First-principles data

- Ca3Ru [R-3m]: r²SCAN volume per atom 35.8 Å³ per atom
- SiSe (silicon monoselenide) [Pnma]: r²SCAN+rVV10 volume per atom 21.9 Å³ per atom
- Mn2GeTaSe6 [P3m1]: r²SCAN+rVV10 volume per atom 21.2 Å³ per atom
- Ti2TaO6 [C2/m]: r²SCAN+U volume per atom 10.7 Å³ per atom
- Ag2SiO3 [P212121]: r²SCAN volume per atom 13.4 Å³ per atom [experiment: volume 13.35 Å³/atom (diffraction)]
- TiGe3N5 [P3m1]: r²SCAN volume per atom 11.5 Å³ per atom
- Au2WSiTe5 [P-1]: r²SCAN+rVV10 volume per atom 28.2 Å³ per atom
- Cu2CSe3 [Cmc21]: r²SCAN+rVV10 volume per atom 18.2 Å³ per atom
- Ca2CoO4 [P21/c]: HSE volume per atom 13.1 Å³ per atom
- ScTaO3S [C2/m]: r²SCAN+rVV10 volume per atom 13.5 Å³ per atom
- Cr2VO5 [Cc]: r²SCAN+U volume per atom 10.0 Å³ per atom
- Zr18Ti5Mo3Co2 [P-6m2]: r²SCAN volume per atom 20.5 Å³ per atom